Computed values

Formula	Space group	expt.	Method	Remark	Mean atomic volume [Å3/atom]
PtAgBi6	No. 148	-	PET-MAD-S 1.6 (machine-learned potential)	doubtful: it relaxed to a cell whose proportions differ from the given one's by over 8%	29
BaFeN3	C2/m	-	DFT (r2SCAN)	-	19
YRhZnCd3	No. 160	-	PET-OMat-S (machine-learned potential)	-	20
SrRhGe3	No. 107	-	PET-OMat-S (machine-learned potential)	-	21
Fe2Sb2SeS	No. 2	-	MACE-MPA-0 (machine-learned potential)	-	17
RbCuO2	No. 15	RbCuO2 (Cmcm): volume = 19.50 Å³/atom (diffraction)	DFT (r2SCAN)	-	20
La6CSb2	No. 225	-	DFT (r2SCAN)	-	29
Cs2AgCoI4Cl2	No. 12	-	SevenNet-l3i5+D3(BJ) (machine-learned potential)	-	34